Computed values

formula, space group, case, functional, remark, result, experimental value
Ta₃NbRh₄In₂ intermetallic, "Amm2, #38", -, rev-vdW-DF2, -, "near-Fermi-level density of states (DOS, window half-width ≈ 0.2 eV) 0.761 states/eV per atom", -
yttrium scandium copper silicide Y₃ScCu₄Si₄, "C2/m, #12", -, BEEF-vdW, -, ΔEf -0.64 eV/atom, -
Hf₃TiCN₃, "Pmmm, #47", -, hybrid DFT (HSE06), -, computed bandgap energy 0.00 eV, -
iodyl fluoride, "Cc, #9", +3% biaxial strain parallel to (010), DD-r2SCANH, -, computed bandgap energy 4.50 eV, -
magnesium orthosilicate, "Fd-3m, #227", "under biaxial strain of -3.6% in the (001) plane, other dimensions fixed", DFT-PBEsol, without LO-TO splitting, ω_max(Γ) 884 cm⁻¹, unstrained Mg2SiO4 (Fd-3m): highest zone-centre phonon = 834 cm⁻¹ (Raman)
VTaAl6, P4/mmm, -, DFT-PBEsol, -, elastic modulus C44 108.0 GPa; Poisson's ratio (Voigt–Reuss–Hill average) 0.181; longitudinal sound velocity vl (polycrystalline) 7.126 km/s; vt (polycrystal) 4.446 km/s; Debye temperature from elastic wave velocities 591.2 K, -
PdMn₇ intermetallic, "Fm-3m, #225", -, DFT-PBEsol, -, lattice parameter a 7.057 Å; calculated density 9.279 g/cm^3; mean NN distance 2.495 Å; shortest center-to-vertex distance in the Pd coordination polyhedron 2.495 Å; maximum distance from Pd to its first-shell neighbors 2.495 Å, -
Li2O, Fm-3m, -, PET-MAD-S 1.6 (machine-learned potential), -, volume per atom 8.0 A^3/atom, volume = 8.26 Å³/atom (diffraction)
strontium iridium bismuth oxide Sr₂IrBiO₆, "P-1, #2", at the lattice parameters of Ba₂IrBiO₆, DFT-PBEsol, -, lowest optical-branch frequency at the BZ center (negative for an imaginary mode) 52.66 cm⁻¹, -
TaNbSn intermetallic, "I4mm, #107", -, hybrid DFT (HSE06), -, "near-Fermi-level density of states (DOS, window half-width ≈ 0.2 eV) 0.324 states/eV per atom; average electron speed at the Fermi level 5.871 10⁵ m/s", -
Ti₅Pd intermetallic, "Cmmm, #65", -, DFT (r2SCAN), -, calculated density 5.813 g/cm^3; mean NN distance 2.731 Å; lattice parameter a 4.419 Å; lattice constant b 13.84 Å; unit cell dimension c 3.229 Å; average Ti-site bond length (first coordination sphere) 2.947 Å, -
ZrTiS4Br3Cl, P1, -, MS0, doubtful: it includes the strain energy of another functional's geometry, formation energy referenced to the P1 phases of Zr₂S₄Br₃Cl and Ti₂S₄Br₃Cl 3.961 meV atom⁻¹, -
Ta₂AgPdAl₂ intermetallic, "C2/m, #12", -, hybrid DFT (HSE06), without LO-TO splitting, ω_max(Γ) 470 cm⁻¹, -
rubidium sodium platinum hydride RbNaPtH₂, "R3m, #160", -, EV93, -, mean high-frequency relative permittivity 3.558; long-wavelength refractive index n∞ averaged over polarisation directions 1.886; extraordinary minus ordinary refractive index -0.278, -
CsLiO₂Cl, "Cm, #8", -, DFT-PBEsol, -, volume per atom 23.2 A^3/atom, -
L12 Mn₃Ge, "Pm-3m, #221", [001] axis strained uniaxially by +2.4%, LAK, doubtful, volume per atom 16.1 A^3/atom, -